First-principles data

CsPtF6 in R-3m, (11-20) surface, 12.0 Å film by PBEsol → computed band gap 0.00 eV
Pd₄Pt₅Ru(110) in No. 123, 5.8 Å film by PBEsol → computed band gap 0.00 eV
Al5PAsSb3 in Imm2, (100) surface, 8.4 Å film by HSE06 → computed band gap 1.21 eV
AlPd₂ in No. 139 by HISS → computed band gap 0.00 eV
AlCdCuS₃ in No. 8 by BEEF-vdW → computed band gap 0.83 eV
Hf₈B₅C₃ in No. 139 by HSE06 → computed band gap 0.00 eV
IrZr₂P(001) in No. 11, 14.1 Å film by r2SCAN → computed band gap 0.00 eV
In5N2PAs2 in Imm2, (100) surface, 3.9 Å film by HSE06 → computed band gap 2.20 eV
Nb₂O₅ in No. 2 by LC-ωPBE → computed band gap 9.11 eV; vs lab value: Nb2O5 (amorphous): band gap = 3.4 eV
Co₃NbTi₂(001) in No. 74, 5.9 Å film by HSE06 → computed band gap 0.00 eV
Bi₂AuY(100) in No. 129, 9.2 Å film by HSE06 → computed band gap 0.00 eV
Cu₂ScLuO₂SeS in No. 44 by DSH → computed band gap 2.80 eV
BiS2 in C2/m by r2SCAN+D3(BJ) → computed band gap 1.33 eV; vs lab value: band gap = 1.1 eV (monoclinic high-pressure phase, powder, UV-Vis-NIR spectroscopy)
Cd6MgZnS6Se2 in Fmm2 by HSE06 → computed band gap 2.14 eV
Mn₂TiSb(110) in No. 225, 4.2 Å film by PBEsol (remark: doubtful) → computed band gap 0.00 eV
GaAcF₆(112̄0) in No. 166, 3.6 Å film by r2SCAN+D4 → computed band gap 6.82 eV
GaPtBa(100) in No. 129, 6.9 Å film by HSE12s → computed band gap 0.00 eV
Rh₃Cr(0001) in No. 194, 4.2 Å film by PBEsol+DMFT → computed band gap 0.00 eV
In₂Pd₄Ca in No. 140 by HSE06 → computed band gap 0.00 eV
Ba₂Se₃(110) in No. 109, 8.6 Å film by r2SCAN → computed band gap 1.81 eV
SnZrTe₄ in No. 36 by HSE12 → computed band gap 0.82 eV
Al₇P₄Sb₂As in No. 1 by vdW-DF2 → computed band gap 1.62 eV
ordered W₀.₅Mo₀.₅Ge₂(010) in No. 65, 8.2 Å film by HSE06 → computed band gap 0.00 eV
Ti4Al3 in P63/m by HSE06 → computed band gap 0.00 eV